First-principles data

| crystal | symmetry | functional | mean atomic volume [A^3/atom] | experiment |
|---|---|---|---|---|
| La2Rh2In | P4/mbm | GGA-PBEsol | 22.5 | - |
| Na2CrO4 | I-42m, no. 121 | r2SCAN+rVV10 | 17.0 | Na2CrO4 (Cmcm): volume = 13.84 Å³/atom (diffraction) |
| Rb2KRhCl6 | P-3m1, no. 164 | rev-vdW-DF2 | 31.9 | - |
| Ti4Ni2Al5 | P2/m, no. 10 | r²SCAN | 15.3 | - |
| HfZrSe2H4 | Pm | r²SCAN | 12.2 | - |
| HfZrNb2Si2 | I4mm, no. 107 | PET-OMAD-S (machine-learned potential) | 17.6 | - |
| Ti2NbAl9 | Immm, no. 71 | GGA-PBEsol | 15.6 | - |
| CuAg3Zn2Si2S8 | C2, no. 5 | PET-MAD-S 1.6+D3(BJ) (machine-learned potential) | 19.6 | - |
| Y4IrSe3 | Cmmm, no. 65 | r²SCAN | 24.5 | - |
| RbPt2Se2S | C2/m, no. 12 | r²SCAN | 26.1 | - |
| KNa2YBr6 | R3 | PET-MAD-S 1.6 (machine-learned potential) | 33.3 | - |
| Mg6Sb2N | Fm-3m, no. 225 | HSE | 19.4 | - |
| Ta3Ag2 | Fmmm, no. 69 | SevenNet-l3i5 (machine-learned potential) | 18.2 | - |
| MgFeRhPt | F-43m | GGA-PBEsol | 14.0 | - |
| Fe3Co2Ni7 | C2, no. 5 | MEAM (force field) | 11.2 | - |
| Mg2HgZnSe4 | I-42m, no. 121 | PET-OMat-S+D3(BJ) (machine-learned potential) | 25.8 | - |
| SrMg5TeSe5 | P1, no. 1 | GGA-PBEsol | 22.8 | - |
| ZrPt2Si2 | P4/nmm, no. 129 | PET-OMat-S (machine-learned potential) | 16.3 | - |
| YNbSn | P4/nmm, no. 129 | r2SCAN+rVV10 | 23.8 | - |
| Rb5H3Cl2 | C2/m, no. 12 | HSE | 31.4 | - |
| Lu4Hf3O12 | P-1 | r²SCAN | 12.6 | - |
| WCo5Pt6 | Cmmm, no. 65 | r²SCAN | 13.7 | - |
| In2Al3P2As3 | C2, no. 5 | PET-OMAD-S (machine-learned potential) | 23.7 | - |
| PbO | Pnma, no. 62 | rev-vdW-DF2 | 19.1 | PbO (P4/nmm): volume = 19.65 Å³/atom (30 K, diffraction) |
| Rb4CaCdSn2 | C2/m, no. 12 | r²SCAN | 45.8 | - |
| BaMg2Te2S | Imm2 | HSE | 29.5 | - |
| TaMoC2 | P2, no. 3 | PET-OMAD-S (machine-learned potential) | 10.7 | - |
| Mg2CdY3Au2Ag | Amm2, no. 38 | rMS-RPBEl | 23.0 | - |
| Sc2GeO5 | C2/c, no. 15 | r²SCAN | 12.7 | volume = 12.69 Å³/atom (diffraction) |
| ZrTe2 | Cmc2_1, no. 36 | r2SCAN+D3(BJ) | 31.5 | - |
| Mg2Cd3SeTe4 | R3m, no. 160 | GGA-PBEsol | 32.5 | - |
| CsTlTe | P3m1 | r²SCAN | 46.2 | - |